Simulation summary

Formula & Space group & System & measured & Functional & Result \\
\hline
SnCu6 & R-3m & +2.25% equibiaxial strain in (10-10), other strain components zero & - & AM05 & density of states within about 0.2 eV of the Fermi level 0.306 states/eV per atom \\
Sn2Rh & Fm-3m & - & Sn2Rh (I4/mcm): volume 19.25 Å³/atom (diffraction) & MACE-MPA-0 (machine-learned potential) & volume 21.7 Å³/atom \\
AuCaBa2 & Pmmn & (100) in-plane biaxial strain of -1.6% & - & DFT-r2SCAN & lattice constant a 4.316 Å; lattice constant b 11.14 Å; lattice constant c 7.327 Å; density 4.824 g/cm³; mean distance to the nearest neighbour 3.172 Å; shortest distance from Ca to its first shell of neighbours 2.953 Å \\
Cu4RbCsCl4I2 & Pm & - & - & DFT-PBEsol & volume 27.0 Å³/atom \\
FeCu5 & Cmmm & - & - & DFT-PBEsol & lowest optical phonon at the zone centre (negative if imaginary) 152.8 cm⁻¹ \\
Al2Ru & Cmcm & - & - & HISS & volume 13.5 Å³/atom \\
BaMgIn3 & I-4m2 & +0.75% uniaxial strain along [100] & - & DFT-r2SCAN & volume 29.6 Å³/atom \\
C4H6N4O4 & R-3 & P = 6 GPa & C4H6N4O4 (R-3) at ambient pressure: volume 9.41 Å³/atom (293 K, diffraction) & PBEsol+D3 & volume 7.3 Å³/atom \\
NbZrCN & Pmma & - & - & TM & volume 11.6 Å³/atom \\
Sn3CuAu3 & R-3 & - & - & DFT-r2SCAN & formation energy -0.01 eV/atom \\
SiGeSb2Se6 & R-3 & R-3 order with 100% unlike pairs & - & HSE06+D3 & density 5.024 g/cm³; mean distance to the nearest neighbour 2.429 Å; lattice constant a 6.717 Å; lattice constant c 41.52 Å \\
MgGeAs2 & P-4m2 & - & - & WC & density of states within about 0.2 eV of the Fermi level 0.181 states/eV per atom; mean Fermi velocity 2.922 10⁵ m/s \\